First-principles data

At the r2SCAN level, cesium chloride (CsCl) [P63/mmc, No. 194] shows a lattice parameter a of 4.819 angstrom, a c of 8.517 angstrom, a calculated density of 3.264 g cm⁻³, an average nearest-neighbour interatomic distance of 3.503 angstrom and an average distance from Cl to its 6 nearest neighbors of 3.503 angstrom. As measured, CsCl (Pm-3m) has a density of 3.9 g/cm³.

According to r2SCAN, intermetallic MnFeInGa [Pmmm, No. 47] ((010) in-plane biaxial strain of -2%) has a lattice parameter a of 3.825 angstrom, a lattice parameter b of 3.882 angstrom, a c of 4.078 angstrom, a calculated density of 8.098 g cm⁻³, an average nearest-neighbour interatomic distance of 2.725 angstrom and a shortest center-to-vertex distance in the In coordination polyhedron of 2.725 angstrom.

At the r2SCAN level, BaZnGe [P63/mmc] (+0.8% biaxial strain in the (0001) plane) shows a lattice parameter a of 4.459 angstrom, a c of 9.724 angstrom, a calculated density of 5.461 g cm⁻³, an average nearest-neighbour interatomic distance of 2.897 angstrom, a shortest center-to-vertex distance in the Zn coordination polyhedron of 2.575 angstrom and a longest Zn bond length in the first coordination shell of 2.575 angstrom. Experiment gives unstrained BaZnGe (P63/mmc) a = 4.457, c = 9.655 Å (diffraction).

At the r2SCAN level, RhAsSe [P213, No. 198] ((111) in-plane biaxial strain of +0.75%) shows a lattice parameter a of 5.988 angstrom, a calculated density of 7.946 g cm⁻³, an average nearest-neighbour interatomic distance of 2.447 angstrom, a shortest center-to-vertex distance in the Se coordination polyhedron of 2.431 angstrom, a longest Se bond length in the first coordination shell of 2.536 angstrom and a strain along the (111) plane normal of -0.561 %. When unstrained RhAsSe (pyrite type, Pa-3) is measured, the density is 8.16 g/cm³ (298 K, X-ray density).

According to r2SCAN, intermetallic Ta2MoCo [P4/mmm, No. 123] has a lattice parameter a of 3.173 angstrom, a c of 6.110 angstrom, a calculated density of 13.95 g cm⁻³ and an average nearest-neighbour interatomic distance of 2.703 angstrom.

At the r2SCAN level, TeSeO6 [R-3, No. 148] (-1.2% uniaxial deformation along [0001]) shows a lattice parameter a of 4.809 angstrom, a c of 12.48 angstrom, a calculated density of 6.028 g cm⁻³, an average nearest-neighbour interatomic distance of 1.810 angstrom, a shortest center-to-vertex distance in the O coordination polyhedron of 1.793 angstrom and a longest O bond length in the first coordination shell of 1.928 angstrom.

At the r2SCAN level, lanthanum gold silicide (LaAuSi) [P63/mmc, No. 194] shows a lattice parameter a of 4.371 angstrom, a c of 8.485 angstrom, a calculated density of 8.608 g cm⁻³ and an average nearest-neighbour interatomic distance of 2.782 angstrom.

At the r2SCAN level, barium calcium bromide (BaCa2Br6) [P-31m, No. 162] shows a lattice parameter a of 7.444 angstrom, a c of 6.934 angstrom, a calculated density of 3.478 g cm⁻³, an average nearest-neighbour interatomic distance of 2.934 angstrom and an average distance from Br to its 3 nearest neighbors of 3.011 angstrom.

According to r2SCAN, Sc4Nb4Sn3Ge [I4mm] has a lattice parameter a of 5.726 angstrom, a c of 15.35 angstrom, a calculated density of 6.468 g cm⁻³ and an average nearest-neighbour interatomic distance of 2.869 angstrom.

According to r2SCAN, pseudocubic Si3P4 [P-43m, No. 215] has a lattice parameter a of 5.076 angstrom, a calculated density of 2.642 g cm⁻³, an average nearest-neighbour interatomic distance of 2.271 angstrom, a shortest center-to-vertex distance in the Si coordination polyhedron of 2.271 angstrom and a longest Si bond length in the first coordination shell of 2.271 angstrom. In the lab, Si3P4 (P-43m) shows a = 5.04 Å (nanostructure, powder X-ray diffraction).

At the r2SCAN level, Cd2OS [P3m1, No. 156] (P = 1.5 GPa) shows a lattice parameter a of 3.831 angstrom, a c of 6.325 angstrom, a calculated density of 5.637 g cm⁻³, an average nearest-neighbour interatomic distance of 2.272 angstrom, a shortest center-to-vertex distance in the O coordination polyhedron of 2.173 angstrom and a longest O bond length in the first coordination shell of 2.278 angstrom.

At the r2SCAN level, Ge5Si3 [R3m, No. 160] shows a lattice parameter a of 3.944 angstrom, a c of 38.61 angstrom, a calculated density of 4.285 g cm⁻³ and an average nearest-neighbour interatomic distance of 2.401 angstrom.

According to r2SCAN, NbW4Mo [C2/m] (+3% uniaxial strain along [010]) has a lattice parameter a of 9.443 angstrom, a lattice parameter b of 4.644 angstrom, a c of 5.450 angstrom, a calculated density of 15.65 g cm⁻³, an average nearest-neighbour interatomic distance of 2.720 angstrom and a shortest center-to-vertex distance in the Nb coordination polyhedron of 2.725 angstrom.

According to r2SCAN, intermetallic NbAl2 [P6/mmm, No. 191] has a lattice parameter a of 4.461 angstrom, a c of 2.814 angstrom, a calculated density of 5.029 g cm⁻³, an average nearest-neighbour interatomic distance of 2.655 angstrom and an average distance from Nb to its 14 nearest neighbors of 2.917 angstrom.

At the HSE06 level, Cs2K2Cd4AsP3 [Cm, No. 8] (P = 0.5 GPa) shows a lattice parameter a of 22.82 angstrom, a lattice parameter b of 4.441 angstrom, a c of 7.692 angstrom, a calculated density of 4.350 g cm⁻³, an average nearest-neighbour interatomic distance of 2.931 angstrom and a shortest center-to-vertex distance in the Cd coordination polyhedron of 2.515 angstrom.

At the HSE06 level, CsH2N [Cm, No. 8] shows a lattice parameter a of 7.629 angstrom, a lattice parameter b of 5.004 angstrom, a c of 4.384 angstrom, a calculated density of 3.132 g cm⁻³, an average nearest-neighbour interatomic distance of 1.515 angstrom and an average distance from Cs to its 14 nearest neighbors of 3.323 angstrom. Experimentally, CsH2N (tetragonal, P4/nmm) has a density of 3.7 g/cm³ (298 K).